{"compound": "BiRuO3", "space_group": "R3c", "system": "(11-20) surface, 11.6 Å film", "method": "DFT-PBE", "work function Φ [eV]": 4.66}
{"compound": "ordered Cd0.5Zn0.5Se", "space_group": "P3m1, trigonal", "system": "(11-20) facet, 8.4-Å-thick slab", "method": "DFT-PBEsol", "ionization potential (IP) [eV]": 5.88}
{"compound": "B2 cobalt monoaluminide", "space_group": "Pm-3m, cubic", "system": "(110) facet, 18.1-Å-thick slab", "method": "DFT-PBE", "work function Φ [eV]": 4.86}
{"compound": "calcium difluoride", "space_group": "Pnma, orthorhombic", "method": "DFT-PBEsol", "volume per atom [A^3/atom]": 12.2, "lab value": "CaF2 (Fm-3m): volume = 13.59 Å³/atom (298 K, diffraction)"}
{"compound": "aluminium niobate", "space_group": "P21, monoclinic", "method": "DFT-PBEsol", "closest atom–atom distance [angstrom]": 1.862}
{"compound": "Li2CdSnGe2", "space_group": "R3m, rhombohedral", "system": "neutral point defect Ge_Sn, 24 atoms/cell", "method": "DFT-PBEsol", "average outward displacement of the defect's nearest neighbors [angstrom]": -0.105, "maximum host-atom displacement Δr_max [angstrom]": 0.119}
{"compound": "SnSi4C2Ge3", "space_group": "Cm", "system": "(010) surface, 3.6 Å film", "method": "DFT-PBEsol", "mean distance to the closest neighbouring atom [angstrom]": 1.990, "z_max − z_min of the slab's atomic positions [angstrom]": 3.122, "closest atom–atom distance [angstrom]": 1.779}
{"compound": "1T-hafnium disulphide", "space_group": "P-3m1, trigonal", "method": "PBE+D3(BJ)", "a-axis length [angstrom]": 3.605, "cell length c [angstrom]": 5.747, "ρ_calc [g/cm3]": 6.229, "mean distance to the closest neighbouring atom [angstrom]": 2.541, "mean layer spacing [angstrom]": 5.747, "lab value": "a = 3.625, c = 5.846 Å (CdI2 type), density = 6.03 g/cm³"}
{"compound": "Ga2AlAs2Sb", "space_group": "Cm, monoclinic", "system": "(010) facet, 6.3-Å-thick slab", "method": "DFT-HSE06", "ionization potential (IP) [eV]": 5.38}
{"compound": "ordered In0.625Al0.25Ga0.125Te", "space_group": "C2, monoclinic", "method": "DFT-r2SCAN", "mean Ga–neighbor distance (4 nearest neighbors) [angstrom]": 3.174, "mean Al–neighbor distance (4 nearest neighbors) [angstrom]": 2.654}
{"compound": "NiCu2", "space_group": "Immm, orthorhombic", "method": "vdW-DF-cx", "density of states within about 0.2 eV of the Fermi energy [states/eV per atom]": 0.590, "average band velocity magnitude at EF [10⁵ m/s]": 4.493}
{"compound": "YInTeSe", "space_group": "R3m, rhombohedral", "system": "neutral point defect V_Te, 28 atoms/cell", "method": "DFT-PBEsol", "average outward displacement of the defect's nearest neighbors [angstrom]": -0.478, "maximum host-atom displacement Δr_max [angstrom]": 1.002}
{"compound": "Au3AgIn", "space_group": "P3m1, trigonal", "system": "neutral point defect V_Au (next to 3 Ag, 6 Au and 2 In), 30 atoms/cell", "method": "DFT (LDA)", "density of states within about 0.4 eV of the Fermi energy [states/eV per atom]": 0.295}
{"compound": "lead diiodide", "space_group": "P42/mnm, tetragonal", "system": "(001) facet, 7.1-Å-thick slab", "method": "DFT (LDA)", "theoretical VBM–CBM gap [eV]": 1.52, "lab value": "bulk PbI2 (P-3m1): band gap = 2.55 eV (a direct gap, at about 4 K, from the exciton series)"}
{"compound": "Mg4Zn3O7", "space_group": "C2/m, monoclinic", "system": "neutral point defect V_Zn (site 2 of 2), 56-atom cell, chemical potentials of the pure elements", "method": "PBEsol+D3(BJ)", "remark": "doubtful: it includes the strain energy of another functional's geometry", "formation energy E_f [eV]": 4.46}
{"compound": "rhombohedral antimony(III) selenide", "space_group": "R-3m, rhombohedral", "system": "neutral point defect V_Se (3-fold site), 35 atoms/cell", "method": "PBE+D3(BJ)", "theoretical widest DOS gap near the Fermi level EF [eV]": 0.253, "theoretical energy gap between occupied and unoccupied states [eV]": 0.253, "lab value": "undoped Sb2Se3 (orthorhombic, Pnma): band gap = 1.2 eV"}
{"compound": "W2MoS3Se3", "space_group": "Cm", "system": "sheet, 1 layer", "method": "PBE+D3(BJ)", "remark": "doubtful", "ionization potential (IP) [eV]": 5.54}
{"compound": "K2Sn2AsSb", "space_group": "P3m1", "method": "DFT-PBE", "remark": "without LO-TO splitting", "top zone-centre optical mode [cm-1]": 191}
{"compound": "B27 titanium monosilicide", "system": "(010) facet, 7.2-Å-thick slab", "method": "DFT (LDA)", "remark": "doubtful: it includes the strain energy of another functional's geometry", "surface energy σ [J m-2]": 2.29}
{"compound": "MgZn4S5", "space_group": "R3m", "system": "(11-20) surface, 5.8 Å film", "method": "HSEsol", "theoretical VBM–CBM gap [eV]": 3.81}
{"compound": "ordered Ga0.5Al0.5N", "space_group": "R3m, rhombohedral", "system": "point defect Sn_Ga (site 2 of 4), x_Sn = 25%", "method": "HSE06+D3(BJ)", "remark": "doubtful: the moment doesn't fit the electron count, so bands are partly filled on this k-mesh", "theoretical widest DOS gap near the Fermi level EF [eV]": 0.989, "theoretical energy gap between occupied and unoccupied states [eV]": 0.000, "M_tot per cell [μ_B]": 0.520, "maximum site-projected spin moment [μ_B]": 0.130}
{"compound": "cadmium diphosphide", "space_group": "I4122, tetragonal", "system": "point defect S_P, substitution level 1/16", "method": "DFT-r2SCAN", "theoretical widest DOS gap near the Fermi level EF [eV]": 0.843, "theoretical energy gap between occupied and unoccupied states [eV]": 0.000, "lab value": "undoped CdP2 (P43212): band gap = 2.02 eV (single crystal, 293 K)"}
{"compound": "boron subarsenide", "space_group": "R-3m, rhombohedral", "system": "(10-11) facet, 9.7-Å-thick slab", "method": "DFT-PBE", "ionization potential (IP) [eV]": 5.41}
{"compound": "ordered PbS0.5Se0.5", "space_group": "P4/nmm, tetragonal", "method": "DFT-PBE", "remark": "doubtful: it includes the strain energy of another functional's geometry", "ΔEf [eV atom⁻¹]": -0.54}